Computed values

Hg5S3Se2 (space group R3m) by DFT (LDA) -> elastic stiffness c44 12.68 GPa, ν (Hill average) 0.385, longitudinal sound velocity vl (polycrystalline) 3.192 km/s, transverse wave speed cT in a polycrystalline solid 1.380 km/s, Debye characteristic temperature from elastic data 156.4 K
B2 HfRu (space group Pm-3m, no. 221) by DFT-PBE -> elastic stiffness c44 79.81 GPa, ν (Hill average) 0.287, longitudinal sound velocity vl (polycrystalline) 4.920 km/s, transverse wave speed cT in a polycrystalline solid 2.688 km/s, Debye characteristic temperature from elastic data 346.9 K
Cu5As (space group R32, no. 155) by SevenNet-l3i5 (machine-learned potential) -> elastic stiffness c44 24.67 GPa
B2 GaNi by DFT-PBE -> elastic stiffness c44 76.54 GPa, ν (Hill average) 0.380
GaPb2SbO6 (space group P4/mmm, no. 123) by PET-MAD-S 1.6 (machine-learned potential) -> elastic stiffness c44 84.27 GPa
NaLiTe (space group P4/nmm) by PET-OMAD-S (machine-learned potential) -> elastic stiffness c44 14.77 GPa, ν (Hill average) 0.245, longitudinal sound velocity vl (polycrystalline) 3.472 km/s, transverse wave speed cT in a polycrystalline solid 2.017 km/s, Debye characteristic temperature from elastic data 229.6 K
NbSiC2 (space group P3m1, no. 156) by PET-OMAD-S (machine-learned potential) -> elastic stiffness c44 32.27 GPa
B2 AuY (space group Pm-3m, no. 221), lattice fixed to that of YZn by DFT-PBE -> elastic stiffness c44 36.98 GPa, ν (Hill average) 0.332, longitudinal sound velocity vl (polycrystalline) 3.681 km/s, transverse wave speed cT in a polycrystalline solid 1.847 km/s, Debye characteristic temperature from elastic data 216.6 K
MoTi4N3 (space group P63/mmc, no. 194) by GFN1-xTB (tight binding) -> elastic stiffness c44 66.31 GPa, ν (Hill average) 0.336, longitudinal sound velocity vl (polycrystalline) 6.900 km/s, transverse wave speed cT in a polycrystalline solid 3.426 km/s, Debye characteristic temperature from elastic data 506.6 K
SnNbSr2O6 (space group P4/mmm, no. 123) by SevenNet-0 (machine-learned potential) -> elastic stiffness c44 52.73 GPa
MgCd3Se2Te2 (space group P3m1, no. 156) by SevenNet-l3i5+D3(BJ) (machine-learned potential) -> elastic stiffness c44 9.97 GPa, ν (Hill average) 0.380, longitudinal sound velocity vl (polycrystalline) 3.335 km/s, transverse wave speed cT in a polycrystalline solid 1.466 km/s, Debye characteristic temperature from elastic data 156.5 K
alpha-cristobalite-like CO2 (space group P41212) by PET-OMat-S+D3(BJ) (machine-learned potential) -> elastic stiffness c44 196.9 GPa, ν (Hill average) 0.095, longitudinal sound velocity vl (polycrystalline) 10.14 km/s, transverse wave speed cT in a polycrystalline solid 6.783 km/s, Debye characteristic temperature from elastic data 1119 K [experiment: CO2 (Pa-3): Poisson's ratio = 0.26 (80 K), longitudinal speed of sound = 2.9 km/s (80 K, sound velocity measurement by Yamashita and Kato), transverse speed of sound = 1.65 km/s (80 K, sound velocity measurement by Yamashita and Kato), Debye temperature = 151.8 K (calorimetric, low-temperature limit)]
HfMnO3 (space group R3c, no. 161) by MACE-MPA-0 (machine-learned potential) (remark: not the ground state) -> elastic stiffness c44 71.29 GPa, ω_max(Γ) of the simulation cell 713.2 cm-1, ν (Hill average) 0.321, longitudinal sound velocity vl (polycrystalline) 5.989 km/s, transverse wave speed cT in a polycrystalline solid 3.078 km/s, Debye characteristic temperature from elastic data 439.6 K
Pb2BiLiO6 (space group R3, no. 146) by MACE-MPA-0 (machine-learned potential) -> elastic stiffness c44 37.22 GPa, ν (Hill average) 0.285, longitudinal sound velocity vl (polycrystalline) 3.872 km/s, transverse wave speed cT in a polycrystalline solid 2.123 km/s, Debye characteristic temperature from elastic data 289.3 K
NbC (space group Fm-3m, no. 225), lattice fixed to that of HfC by DFT-PBE -> elastic stiffness c44 150.5 GPa, ν (Hill average) 0.185, longitudinal sound velocity vl (polycrystalline) 7.642 km/s, transverse wave speed cT in a polycrystalline solid 4.751 km/s, Debye characteristic temperature from elastic data 672.1 K [experiment: unstrained NbC (Fm-3m): Poisson's ratio = 0.22 (298 K); unstrained NbC (NaCl type, Fm-3m): Debye temperature = 637 K (298 K, diffraction, X-ray Debye-Waller factors); unstrained NbC (rock salt, Fm-3m): C44 = 150 GPa (single crystal)]
Zr3Si3N8 (space group R3, no. 146) by PET-OMAD-S (machine-learned potential) -> elastic stiffness c44 72.57 GPa, ν (Hill average) 0.293, longitudinal sound velocity vl (polycrystalline) 7.333 km/s, transverse wave speed cT in a polycrystalline solid 3.971 km/s, Debye characteristic temperature from elastic data 582.6 K
PbSnBa2O6 (space group P4/mmm, no. 123) by DFT-PBEsol -> elastic stiffness c44 71.62 GPa, ν (Hill average) 0.242, longitudinal sound velocity vl (polycrystalline) 5.486 km/s, transverse wave speed cT in a polycrystalline solid 3.200 km/s, Debye characteristic temperature from elastic data 429.9 K
CdZnSe2 (space group R3m) by SevenNet-l3i5+D3(BJ) (machine-learned potential) -> elastic stiffness c44 12.23 GPa, ν (Hill average) 0.376, longitudinal sound velocity vl (polycrystalline) 3.668 km/s, transverse wave speed cT in a polycrystalline solid 1.635 km/s, Debye characteristic temperature from elastic data 186.2 K
In3AlN4 (space group R3m) by CHGNet 0.3.0 (machine-learned potential) -> elastic stiffness c44 11.26 GPa, ν (Hill average) 0.411, estimated Vickers hardness (empirical correlation) 3.391 GPa, longitudinal sound velocity vl (polycrystalline) 4.948 km/s, transverse wave speed cT in a polycrystalline solid 1.926 km/s, Debye characteristic temperature from elastic data 265.6 K
Zn3S2Te (space group P3m1) by SevenNet-0 (machine-learned potential) -> elastic stiffness c44 17.91 GPa, ν (Hill average) 0.350, longitudinal sound velocity vl (polycrystalline) 4.347 km/s, transverse wave speed cT in a polycrystalline solid 2.087 km/s, Debye characteristic temperature from elastic data 245.1 K
Ni7Co2Fe3 (space group P-4m2, no. 115) by SevenNet-0 (machine-learned potential) -> elastic stiffness c44 70.91 GPa, ν (Hill average) 0.360, longitudinal sound velocity vl (polycrystalline) 5.137 km/s, transverse wave speed cT in a polycrystalline solid 2.404 km/s, Debye characteristic temperature from elastic data 361.6 K
Fe2PI (space group P-6m2, no. 187) by PET-OMat-S (machine-learned potential) -> elastic stiffness c44 12.47 GPa, ν (Hill average) 0.314, longitudinal sound velocity vl (polycrystalline) 3.606 km/s, transverse wave speed cT in a polycrystalline solid 1.879 km/s, Debye characteristic temperature from elastic data 242.7 K
ordered Sn0.5Ge0.5 (space group P63mc, no. 186) by DFT-PBE -> elastic stiffness c44 24.17 GPa
AlGa2PAs2 (space group I-4m2, no. 119) by GFN1-xTB (tight binding) -> elastic stiffness c44 40.11 GPa